First-principles data

We ran B3LYP on monoclinic BiO8Sb3 (C2, no. 5) (under biaxial strain of +3% in the (001) plane, other dimensions fixed) and found that its calculated Eg is 3.84 eV.

We ran HSE06 on monoclinic Al4Hf6NbTa (C2/m, no. 12) and found that its calculated Eg is 0.00 eV.

When monoclinic barium metaniobate (C2/m, no. 12) is calculated with HSE06, the calculated Eg is 5.08 eV. Measurements on BaNb2O6 (C2221) find a band gap of 3.84 eV (powder, diffuse reflectance).

We ran PBEsol on orthorhombic Mg2S4SeZn3 (Imm2, no. 44) and found that its calculated Eg is 2.12 eV.